Calculated properties

Calculations on tetragonal Ta8Si (No. 139) with r²SCAN (remark: doubtful: the cell is unstable against strain in DFT) yield a C11 of 214.7 GPa, a C12 of 237.1 GPa, a C13 of 164.2 GPa, a C33 of 278.2 GPa and a C44 of 93.84 GPa.

With HSE06, we obtain for Cs3RbSe2 (Fmmm) a density ρ of 3.644 g/cm³, a mean nearest-neighbour distance of 3.593 Å, a lattice parameter a of 11.82 Å, a unit cell dimension b of 11.85 Å and a lattice constant c of 16.72 Å.

With HSE06, we obtain for monoclinic WP4 (No. 15) an electronic density of states near the Fermi level (within about 0.2 eV) of 0.044 states/eV per atom.

Calculations on LaNi2Ge (Cmcm) (+1.6% biaxial strain in the (001) plane) with CHGNet 0.3.0 (machine-learned potential) yield an E_strained − E_unstrained of 2.037 meV atom⁻¹ and a mean biaxial stress (tension positive) of 1.132 GPa.

With PET-OMat-S (machine-learned potential), we obtain for tetragonal NbW4Cr5 (No. 123) a lowest zone-center optical phonon frequency (negative if imaginary) of 54.94 cm^-1.

With PBEsol, we obtain for rhombohedral B7P4Sb3 (No. 160) a calculated Eg of 0.0 eV.

With EAM (force field), we obtain for Ta2Co (I4/mcm) (-3% uniaxial strain along [110]) a volume of 16 A^3/atom. Experiment gives unstrained Ta2Co (I4/mcm) a volume of 15.49 Å³/atom (diffraction).

Calculations on tetragonal Ti2MoAl (No. 123) with WC yield a lowest zone-center optical phonon frequency (negative if imaginary) of 176.4 cm^-1.

Calculations on TaMn4PtC2 (Immm) with r²SCAN (remark: doubtful: it includes the strain energy of another functional's geometry) yield a formation energy from the elements of -0.1 eV/atom.

Calculations on monoclinic FeNbO4 (P2/c) (+2% biaxial strain in the (001) plane, other dimensions held) with HSE06 yield a net magnetization of 0.8 Bohr magnetons per atom.

Calculations on monoclinic HfZrTiTe6 (No. 8) with r2SCAN+D3(BJ) yield an electronic density of states near the Fermi level (within about 0.2 eV) of 0.279 states/eV per atom.

With PBEsol, we obtain for monoclinic Ba4MgAgSn4 (No. 8) (shear strain of +6.75% between the [100] and [010] directions) an electronic density of states near the Fermi level (within about 0.2 eV) of 0.470 states/eV per atom, an E_strained − E_unstrained of 9.744 meV atom⁻¹ and a stress in shear of 1.383 GPa.

With r²SCAN, we obtain for monoclinic cobalt monogermanide a formation energy from the elements of -0.1 eV/atom.

Calculations on rhombohedral GeSi5 (No. 155) with r²SCAN yield a calculated minimum direct band gap of 1.174 eV.

Calculations on hexagonal La3CuZrS7 (No. 173) with PBEsol yield an effective mass of electrons of 0.76 mₑ.

Calculations on tetragonal hafnium dioxide (No. 137) (+1.6% uniaxial deformation along [110], cell otherwise fixed) with HSE06 yield a mean nearest-neighbour distance of 2.059 Å, a distance from oxygen to the closest atom in its first coordination shell of 2.059 Å and a maximum distance from O to its first-shell neighbors of 2.612 Å.

With MS0, we obtain for orthorhombic Al3B2As5 (No. 44) a directional harmonic mean hole mass ⟨1/mh*⟩⁻¹ of 0.258 mₑ.

With PBEsol, we obtain for trigonal AgCuAu3Sn3 (No. 156) (-3% equibiaxial strain in (10-10)) an electronic density of states near the Fermi level (within about 0.2 eV) of 0.401 states/eV per atom and a mean biaxial stress (tension positive) of -1.909 GPa.

With HSE06, we obtain for Fe2Co2Cu5Au3 (Cm) (-1.5% biaxial strain in the (001) plane) a calculated Eg of 0.0 eV.

With PBEsol, we obtain for SrMoWS6 (C2/m) (remark: doubtful) a directional harmonic mean hole mass ⟨1/mh*⟩⁻¹ of 0.655 mₑ.

With WC, we obtain for In3Al2N2P3 (R3m) (remark: doubtful: it includes the strain energy of another functional's geometry) a formation energy from the elements of -0.3 eV/atom.

With PBEsol, we obtain for tetragonal Ti2IrPtNi2Ga2 (No. 115) a formation energy from the elements of -0.7 eV/atom.

Calculations on orthorhombic Ta2W6NbMo (No. 38) with LDA yield a calculated Eg of 0.0 eV.

With MS1, we obtain for rhombohedral LiCuPb2Cl6 (No. 146) an effective mass of electrons of 1.18 mₑ.